[PBEsol] Nb11W in Immm: density of states within about 0.4 eV of the Fermi level = 1.301 states/eV per atom
[PBEsol] ScMn2B6 in Immm, spin-unpolarized: density of states within about 0.4 eV of the Fermi level = 0.472 states/eV per atom, energy relative to the ferromagnetic start = 15.01 meV per Mn atom
[HSE06] GdSn3 in P4/mmm, -1% uniaxial strain along [110]: density of states within about 0.4 eV of the Fermi level = 0.405 states/eV per atom, largest spin moment on one atom = 7.190 μB
[rMS-RPBEl] PdPt3Si4 in Cc: density of states within about 0.4 eV of the Fermi level = 0.248 states/eV per atom
[r2SCAN] Ba3Mg6Pt3Ag2Au in Fmm2, (010)-plane biaxial strain: -1.5% (remark: doubtful: the average over energy may be far from the value at the Fermi level itself, and can even change the other way): density of states within about 0.4 eV of the Fermi level = 0.421 states/eV per atom
[PBEsol] HfTiPd2Ni2Al2 in Pmn21, (001)-plane biaxial strain: -2%: density of states within about 0.4 eV of the Fermi level = 0.680 states/eV per atom, energy relative to the unstrained cell = 3.885 meV/atom, mean in-plane stress, positive in tension = -1.787 GPa
[PBEsol] BaOsFeO6 in P-31m (remark: doubtful): density of states within about 0.4 eV of the Fermi level = 0.459 states/eV per atom
[r2SCAN] Y8C2BiAs3 in Amm2, in the Y8C2BiSb3 lattice: density of states within about 0.4 eV of the Fermi level = 0.715 states/eV per atom
[PBEsol] FeSn2 (iron distannide) in Fddd, spin-unpolarized: density of states within about 0.4 eV of the Fermi level = 1.030 states/eV per atom, energy relative to the ferromagnetic start = 72.90 meV per Fe atom
[PBEsol] La3YAu4Si4 in C2/m: density of states within about 0.4 eV of the Fermi level = 0.536 states/eV per atom
[MS-B86bl] Ga5AlN2As4 in Cm, -1.5% uniaxial strain along [001] (remark: doubtful: the average over energy may be far from the value at the Fermi level itself, and can even change the other way): density of states within about 0.4 eV of the Fermi level = 0.031 states/eV per atom
[WC] TaWSi4 in P4/nmm: density of states within about 0.4 eV of the Fermi level = 0.213 states/eV per atom
[vdW-DF3-opt2] NbTe2 in P63/mmc: density of states within about 0.4 eV of the Fermi level = 0.668 states/eV per atom
[PBEsol] ZnCuAg3 in Cm, in the ZnAuAg3 lattice: density of states within about 0.4 eV of the Fermi level = 0.284 states/eV per atom
[PBEsol] Sr3Sc2Cr2As2O5 in I4/mmm, in the Ba3Sc2Cr2As2O5 lattice: density of states within about 0.4 eV of the Fermi level = 0.286 states/eV per atom, largest spin moment on one atom = 2.688 μB
[PBEsol] Sn2MnTe4 in C2/m, ++− spin pattern: density of states within about 0.4 eV of the Fermi level = 0.451 states/eV per atom, spin polarisation near the Fermi level = 4.22 %, largest spin moment on one atom = 3.536 μB, energy relative to the parallel start = -12.62 meV per Mn atom
[LDA] Co3RuNi4Si4 in P-1, +2% biaxial strain in the (100) plane: density of states within about 0.4 eV of the Fermi level = 0.819 states/eV per atom
[PBEsol+SOC] USSe in Pnma, +0.5% uniaxial strain along [100]: density of states within about 0.4 eV of the Fermi level = 1.669 states/eV per atom, largest spin moment on one atom = 1.568 μB, largest orbital moment on one atom, in size = 2.371 μB
[rev-vdW-DF2] HfZrTaNbSn2 in C2: density of states within about 0.4 eV of the Fermi level = 0.589 states/eV per atom
[HSE06] B4Al3Sb4As3 in Imm2: density of states within about 0.4 eV of the Fermi level = 0.043 states/eV per atom
[AM05] HfFe6Ge6 in P6/mmm, (10-10)-plane biaxial strain: -0.8%: density of states within about 0.4 eV of the Fermi level = 1.009 states/eV per atom, spin polarisation near the Fermi level = -40.28 %, largest spin moment on one atom = 1.317 μB [lab value: unstrained HfFe6Ge6 (P6/mmm): ordered moment 1.9 μB (for Fe, powder neutron diffraction at low temperature)]
[HSE06] Ti2W10Al3Cu in Fmm2: density of states within about 0.4 eV of the Fermi level = 0.586 states/eV per atom
[AM05+SOC] pyrochlore lead metastannate, external pressure of 6 GPa: density of states within about 0.4 eV of the Fermi level = 0.576 states/eV per atom
[HISS] Y3MnAl3SiGe in P-6, (10-11)-layered antiferromagnetic order: density of states within about 0.4 eV of the Fermi level = 0.238 states/eV per atom, largest spin moment on one atom = 3.879 μB